According to r²SCAN, Hg6Cd (R-3) has a shear modulus of 5 GPa and a Young's modulus of 14 GPa. At the r²SCAN level, the (110) surface of GeSi2O6 (P43212) shows a surface energy of 1.71 J/m². According to HSE06, on the structure from r2SCAN+rVV10, ErRb2Cl5 (Pnma) has an electronic permittivity in HSE06 of 2.62. According to r²SCAN, PtFe3BaSb12 (R-3) has a bulk modulus of 93 GPa. At the Boltzmann equation in PET-MAD, on a structure that the potential relaxed and DFT didn't level, GeSiO4 (Cmmm) (temperature: 300) shows a mean lattice thermal conductivity at 300 K by the Boltzmann equation in a learned potential of 49.30 W/(m K), a lattice thermal conductivity in its best direction at 300 K by the Boltzmann equation in a learned potential of 63.33 W/(m K), a lattice thermal conductivity in its worst direction at 300 K by the Boltzmann equation in a learned potential of 36.60 W/(m K), a ratio of the best direction's lattice thermal conductivity to the worst's at 300 K by the Boltzmann equation in a learned potential of 1.73, a mean lattice thermal conductivity with one isotope of each element at 300 K by the Boltzmann equation in a learned potential of 51.64 W/(m K) and a mean width of the phonons, as a share of their frequency, at 300 K by the Boltzmann equation in a learned potential of 0.71 %. At the r²SCAN level, TiMgCu2O4 (P2/m) shows a shear modulus of 57 GPa and a Young's modulus of 153 GPa. At the phonons at Γ and the response to a field (r2SCAN) level, MoO3 (R3) (temperature: 900, bands: hse06, carriers: electrons, doping: 19) shows a static permittivity, as AMSET was given it of 14.9 and a polar phonon's effective energy of 79 meV. According to HSE, monoclinic ZnSiO3 pyroxene has a computed band gap of 5.55 eV. At the anisotropic Eliashberg theory in r2SCAN level, Ga7Ni2Co (I4/mmm) (spin-orbit: if heavy) shows a superconducting temperature by anisotropic Eliashberg theory in r2SCAN, with any correction for spin-orbit coupling of 2.5 K. Experiment gives GeTe (R3m) a density of 6.2 g/cm³ and a cohesive energy of 589 kJ/mol (heats of formation). According to r2SCAN+rVV10, GeTe (R-3m) has a density of 5.84 g/cm³, an energy above competing phases of -39 meV/atom, a cohesive energy of 3.35 eV/atom and a states at Fermi level of 0.06 per eV per atom. According to the Bethe-Salpeter equation for an X-ray absorption spectrum (on r2SCAN's bands), SO2 (Imm2) has a cross-section at the first peak of the O K edge by the Bethe-Salpeter equation of 3.03 Mb. At the r²SCAN level, Ti3Nb2C3N2 (P-3m1) shows a magnetic moment of 0.00 μB per atom. According to an optimally tuned hybrid (PBE-based), ReVN4H4 (Pmma) has a tuned share of exact exchange at short range of 10.1 % and a spread of the Wannier function that it's tuned on of 3.97 Å². At the HSE level, AlBe3CuO5 (P3m1) shows a computed least direct gap of 3.78 eV. At the r2SCANh level, Ti3Ni5O12 (R3) (remark: the magnetic order is undecided) shows a largest atomic moment of 1.68 μB, a magnetisation of 0.24 T and a lead of parallel spins over the best other order of -2 meV per magnetic atom. According to r²SCAN, a (101)-oriented surface of Sr3SiO5 (P4/ncc) has a surface energy of 1.04 J/m². According to HSE, PdPt3S4 (P42/m) has a computed band gap of 0.89 eV. According to r²SCAN, a (150)-oriented surface of Ta3SiC (Cmcm) has a work function of 4.14 eV. At the r²SCAN level, a (130)-oriented surface of Sn4AlInNa2 (P21) (remark: may be polar) shows a surface energy of 0.57 J/m². When Ag2BaSiS4 (I-42m) is measured, the smallest direct gap is 2.7 eV (powder, diffuse reflectance). According to HSE, Ag2BaSiS4 (I-42m) has a computed least direct gap of 2.58 eV. According to r²SCAN, Ti3La4O12 (R-3) has a density of 6.32 g/cm³, an energy above competing phases of 9 meV/atom and a cohesive energy of 7.01 eV/atom. At the Boltzmann equation in r2SCAN level, GaAsO4 (Cmmm) (temperature: 300) shows a mean lattice thermal conductivity in r2SCAN at 300 K of 30.8 W/(m K), a lattice thermal conductivity in its worst direction at 300 K by the Boltzmann equation in r2SCAN of 13.59 W/(m K), a ratio of the best direction's lattice thermal conductivity to the worst's at 300 K by the Boltzmann equation in r2SCAN of 3.06, a mean width of the phonons, as a share of their frequency, at 300 K by the Boltzmann equation in r2SCAN of 1.16 % and a share of the lattice thermal conductivity that is tunnelling between modes at 300 K by the Boltzmann equation in r2SCAN of 0.90 %. In the lab, SnS (Pnma) shows a formation enthalpy of -100 kJ/mol (298 K). According to HSE06+D3, SnS (Pnma) has a formation energy of -0.54 eV per atom. According to strained cells' stresses (r2SCAN), AlAuTe2 (I-42d) (temperature: 600, bands: hse06, carriers: holes, doping: 19) has a longitudinal modulus, as AMSET was given it of 84 GPa. According to r²SCAN, HfPr3Sb5 (P63/mcm) has a density of 7.95 g/cm³, an energy above competing phases of 30 meV/atom and a states at Fermi level of 0.34 per eV per atom. At the revTPSS level, NiCu3Zn2 (P4/mmm) shows a computed band gap of 0.00 eV. At the r2SCAN+rVV10 level, BiAlCdTe (R3m) (temperature: 300) shows a lattice thermal conductivity in its best direction at 300 K by the Boltzmann equation in r2SCAN of 6.53 W/(m K), a mean lattice thermal conductivity with one isotope of each element at 300 K by the Boltzmann equation in r2SCAN of 6.34 W/(m K), a share of the heat-carrying phonons' scattering that is by four-phonon collisions at 300 K by the Boltzmann equation in r2SCAN of 26.4 %, a free path beyond which half of the heat is carried at 300 K by the Boltzmann equation in r2SCAN of 92.0 nm, a lattice thermal conductivity along a at 300 K by the Boltzmann equation in r2SCAN of 6.53 W/(m K) and a lattice thermal conductivity along b at 300 K by the Boltzmann equation in r2SCAN of 6.53 W/(m K). Experiment gives Zn2SiO4 (R-3) a volume of 12.52 Å³/atom (diffraction). According to r²SCAN, Zn2SiO4 (Pmn21) has a volume of 12.5 Å³ per atom. At the r²SCAN level, Be2Si5N8 (P21/m) shows a volume of 9.2 Å³ per atom. According to r2SCAN+rVV10, InSb3O6 (P21/c) has a density of 6.07 g/cm³ and a cohesive energy of 4.31 eV/atom. At the r2SCAN+rVV10 level, CaNa2Te (I4/mmm) shows a density of 2.44 g/cm³, an energy above competing phases of 76 meV/atom, a cohesive energy of 2.63 eV/atom and a states at Fermi level of 0.30 per eV per atom. According to r2SCAN+U, LiNiCrP2O8 (Pmma) has a magnetic moment of 0.00 μB per atom.